Simulation summary

Calculations on monoclinic GeSi2O6 [C2, No. 5] with GW (G0W0 from PBEsol) yield a computed direct band gap of 7.875 eV.
Calculations on hexagonal lithium scandate [P6_3/mmc, No. 194] with hybrid DFT (HSE06) yield a computed direct band gap of 5.452 eV.
With GW (G0W0 from PBEsol), we obtain for Cu2O [Pn-3m] (at 3 GPa) a computed direct band gap of 1.222 eV. Experiment gives Cu2O (Pn-3m) at ambient pressure a band gap of 2.1 eV (298 K).
Calculations on tetragonal BaSrCa2Ti4O12 [I4/mmm, No. 139] (+3% biaxial strain parallel to (001)) with PBE0+D3(BJ)-ATM yield a computed direct band gap of 3.972 eV.
With r²SCAN+D3(BJ), we obtain for trigonal In3Ga5Se6S2 [P3m1, No. 156] (+1% biaxial strain parallel to (0001)) a computed direct band gap of 1.022 eV.
Calculations on cubic perovskite lead hafnate with B3LYP yield a computed direct band gap of 4.011 eV. In the lab, PbHfO3 (perovskite, Pbam) shows a band gap of 3.4 eV (optical measurement).
Calculations on KNbCl6 [F-43m] (+1.6% biaxial strain in the (001) plane) with DFT (PBEsol) yield a computed direct band gap of 2.002 eV.
With GW (G0W0 from PBE), we obtain for Cd2ZnSe3 [P3m1] a computed direct band gap of 1.369 eV. In experiments on Cd2ZnSe3 (alloy, P63mc), the band gap is 1.99 eV (295 K, photoluminescence).
Calculations on lonsdaleite (carbon) [P6_3/mmc, No. 194] (+2% equibiaxial strain in (0001), other strain components zero) with HSE06@PBE yield a computed direct band gap of 5.956 eV. Experimentally, unstrained C (diamond, Fd-3m) has a smallest direct gap of 7.0 eV (approximate, optical spectrum threshold).
With HSE06@PBE, we obtain for monoclinic lead tellurite [P2_1/m, No. 11] (-1% [010] uniaxial strain) a computed direct band gap of 3.473 eV.
Calculations on hexagonal ordered W0.5Mo0.5Se2 [P-6m2, No. 187] with hybrid DFT (HSE06) yield a computed direct band gap of 1.770 eV. In experiments on W0.5Mo0.5Se2 (alloy, P63/mmc), the smallest direct gap is 1.56 eV (optical absorption at room temperature).
With HSE06@PBE, we obtain for orthorhombic Sr2Bi2O4BrCl [Amm2, No. 38] a computed direct band gap of 4.493 eV.
Calculations on orthorhombic H2SeO4 [P2_12_12_1, No. 19] (-0.5% [010] uniaxial strain) with HSE06@PBE yield a computed direct band gap of 5.730 eV.
Calculations on monoclinic ordered Sn0.5Si0.5O2 [P2_1, No. 4] with HSE06@PBE yield a computed direct band gap of 4.379 eV.
Calculations on Ba2OTe [P3m1] (at 1.5 GPa) with DFT (r2SCAN) yield a computed direct band gap of 1.462 eV. Experiment gives Ba2OTe (P4/nmm) an optical gap of 2.93 eV (for light polarised perpendicular to c, at an unstated temperature, by optical absorption, on a thin flake of a single crystal).
Calculations on trigonal BeZnS2 (beryllium zinc sulfide) [P3m1, No. 156] with GW (G0W0 from PBE) yield a computed direct band gap of 4.414 eV.
Calculations on marcasite-type iron diselenide (ε = +2.4% along [010], all other strain components zero) with hybrid DFT (HSE06) (remark: doubtful) yield a computed direct band gap of 2.056 eV.
With PBE+D3, we obtain for A-type lutetium oxide (-0.75% biaxial strain parallel to (0001)) a computed direct band gap of 3.778 eV. When unstrained Lu2O3 (cubic, Ia-3) is measured, the band gap is 5.8 eV.
Calculations on pyrite-type PtP2 [Pa-3] with DFT (PBE) yield a computed direct band gap of 1.523 eV.
Calculations on NaNO3 [R32] (+6.75% shear strain between [1-100] and [0001]) with GW (G0W0 from PBE) yield a computed direct band gap of 7.829 eV.
Calculations on rutile titanium dioxide (-3% biaxial strain parallel to (001)) with GW (G0W0 from PBE) yield a computed direct band gap of 3.307 eV. Measurements on unstrained TiO2 (rutile, P42/mnm) find a smallest direct gap of 3.2 eV.
Calculations on orthorhombic ordered Mo0.75W0.25Se2 [Pmm2, No. 25] (+1.5% biaxial strain parallel to (010)) with PBE0 yield a computed direct band gap of 2.322 eV.
With GW (G0W0 from PBE), we obtain for monoclinic ordered Ga0.25Al0.75N [Pm, No. 6] (+2.25% biaxial strain parallel to (001)) a computed direct band gap of 4.585 eV. Measurements on Ga0.25Al0.75N (alloy, wurtzite, P63mc) find a band gap of 5.25 eV (film, 300 K, deep-UV photoluminescence).
With DFT (r2SCAN), we obtain for an ultrathin sheet of SnSb2Te4 a computed direct band gap of 0.776 eV.
With SCAN, we obtain for cubic Cs3ScCl6 (cesium scandium chloride) [Fm-3m, No. 225] (fixed Rb3ScCl6 cell) a computed direct band gap of 4.843 eV.
Calculations on an ultrathin sheet of zirconium diselenide (uniaxial Δa/a0 = +1.2%, with a the shortest lattice vector) with PBE0@PBE yield a computed direct band gap of 2.704 eV.
With HSEsol, we obtain for tetragonal InGaB2N4 [P-42m, No. 111] a computed direct band gap of 3.036 eV.
Calculations on trigonal Hf2ZrSe6 (hafnium zirconium selenide) [P-3m1, No. 164] (+0.8% biaxial strain parallel to (0001)) with DFT (LDA) (remark: doubtful: the gap is so narrow that the bands may be crossed or inverted) yield a computed direct band gap of 0.866 eV.
With DFT (PBE), we obtain for hexagonal silicon carbide [P6_3mc, No. 186] a computed direct band gap of 3.075 eV. Experimentally, SiC (cubic, F-43m) has a smallest direct gap of 6.0 eV (300 K).
Calculations on SiO2 [Fd-3m] (at 1.5 GPa) with rSCAN yield a computed direct band gap of 5.949 eV. As measured, SiO2 (P42/mnm) at ambient pressure has an optical gap of 8.75 eV (single crystal, 290 K, optical absorption threshold).
With r²SCAN+D3(BJ), we obtain for Ga4PAs3 [Pm] (at 2 GPa) a computed direct band gap of 1.235 eV. When Ga4PAs3 (alloy, F-43m) is measured, the band gap is 1.72 eV (film, photoluminescence).
With HSE06@PBE, we obtain for an ultrathin sheet of ordered InSe0.5S0.5 a computed direct band gap of 2.654 eV.